{"compound": "FeNiLiF6", "space_group": "Cm", "method": "PBE", "calculated minimum direct energy gap [eV]": 0.65}
{"compound": "LuCmO3", "space_group": "Cm", "method": "HSE06", "calculated minimum direct energy gap [eV]": 4.53}
{"compound": "MnSbO4", "space_group": "P-1", "method": "PBE", "calculated minimum direct energy gap [eV]": 0.48}
{"compound": "NiK2As2", "space_group": "Cmcm", "method": "HSE06", "calculated minimum direct energy gap [eV]": 1.97}
{"compound": "SnCaK2Te4", "space_group": "I-42m", "method": "HSE06", "calculated minimum direct energy gap [eV]": 1.76}
{"compound": "RuMnK2O4", "space_group": "P2/m", "method": "r2SCAN+U", "calculated minimum direct energy gap [eV]": 0.52}
{"compound": "BiLaRa2O6", "space_group": "I4/m", "method": "HSE06", "calculated minimum direct energy gap [eV]": 3.74}
{"compound": "Zr6La6SrF44", "space_group": "R3", "method": "PBE0", "calculated minimum direct energy gap [eV]": 9.43, "density [g/cm^3]": 3.39}
{"compound": "AlCuP2Se6", "space_group": "R3", "method": "r2SCAN+rVV10", "calculated minimum direct energy gap [eV]": 1.76}
{"compound": "(As2I4)(NH3)", "space_group": "P1", "method": "HSE06", "calculated minimum direct energy gap [eV]": 2.37}
{"compound": "Ra3SeF4", "space_group": "R-3m", "method": "r2SCANh", "calculated minimum direct energy gap [eV]": 3.58, "density [g/cm^3]": 6.64, "E_hull (compound itself excluded from the hull) [meV atom⁻¹]": 21}
{"compound": "C8H6O4S2", "space_group": "P-1", "method": "r2SCAN+D4", "calculated minimum direct energy gap [eV]": 1.90}
{"compound": "MgWN2", "space_group": "P63/mmc", "method": "PBE", "calculated minimum direct energy gap [eV]": 1.71}
{"compound": "TmScS3", "space_group": "R32", "method": "HSE06", "remark": "4f levels left out", "calculated minimum direct energy gap [eV]": 3.10}
{"compound": "RbIrTe2", "space_group": "R-3m", "method": "r²SCAN", "calculated minimum direct energy gap [eV]": 1.23}
{"compound": "Sr2Fe2O5", "space_group": "Fdd2", "method": "r2SCAN+U", "calculated minimum direct energy gap [eV]": 2.28, "expt.": "Sr2Fe2O5 (Ima2): band gap = 2.0 eV (film, optical transmission edge)"}